Task: estimate the HSE06@PBE result for Sn₂GeSiO₈ (P2/m, monoclinic) (+1.5% biaxial strain in the (001) plane).
Answer: calculated smallest direct gap 2.734 eV

Q: What does GGA-PBE give for rock-salt silver monochloride (Fm3̄m, cubic)?
A: The calculated smallest direct gap is 2.820 eV.
Measurements on it find a smallest direct gap of 5.1 eV (roughly, at an unstated temperature, from the absorption edge).

Q: What does PBE0@PBE give for InAlO₃ (Cm, monoclinic)?
A: The calculated smallest direct gap is 4.475 eV.

Q: What does HSE give for FeO4 (C2/c)?
A: The calculated smallest direct gap is 1.654 eV.

Q: What does PBE0@PBE give for MgTaNbO6 (P-421m) (-1.2% biaxial strain in the (001) plane)?
A: The calculated smallest direct gap is 5.160 eV.

Q: What does vdW-DF-cx give for Ba₂TiSnO₆ (P4/mmm, tetragonal) (+2% uniaxial strain along [001])?
A: The calculated smallest direct gap is 2.363 eV.

Task: estimate the r²SCAN result for a two-dimensional crystal of GeSb₂Se₄ (-2% uniaxial strain in its plane, at right angles to a shortest lattice vector).
Answer: calculated smallest direct gap 0.527 eV

Task: estimate the HSE06@PBE result for MgSiO3 (R32) (+2.4% uniaxial strain along [1-100]).
Answer: calculated smallest direct gap 6.768 eV
As measured, unstrained MgSiO3 (enstatite, Pbca) has a band gap of 8.8 eV (300 K, normal-incidence specular reflectance).